Formula & Space group & Theory & Result & experimental value \\
\hline
cubic BaSnO$_3$ & No. 221 & r2SCANh & calculated min. direct gap 3.01 eV; calculated energy gap including spin-orbit interaction 2.55 eV; density 7.23 g/cm^3; energy above the convex hull of competing phases -38 meV per atom & smallest direct gap 3.57 eV (cubic perovskite, single crystal, 300 K, STEM-EELS), band gap 3.1 eV (perovskite), density 7.238 g/cm³ \\
CsSi$_3$As$_3$ & No. 55 & Boltzmann equation in r2SCAN & proportion of κ$_L$ due to wave-like phonon tunnelling at 300 K (Boltzmann equation, r2SCAN) 4.30 %; ⟨Γ/ω⟩ (phonon BTE, r2SCAN, 300 K) 1.49 %; orientationally averaged κ$_{lat}$ at 300 K from r2SCAN 2.3 W m-1 K-1 & - \\
Ag2S3 & Fdd2 & HSEsol & calculated min. direct gap 1.97 eV; calculated energy gap including spin-orbit interaction 1.93 eV; density 4.47 g/cm^3; energy above the convex hull of competing phases 56 meV per atom & - \\
orthorhombic-I ZrO$_2$ & No. 61 & r2SCAN+rVV10 & bulk modulus K 227 GPa & bulk modulus 220 GPa (orthorhombic-I, powder, isothermal, high-pressure phase, extrapolated to zero pressure, K' assumed 5, diamond anvil cell XRD) \\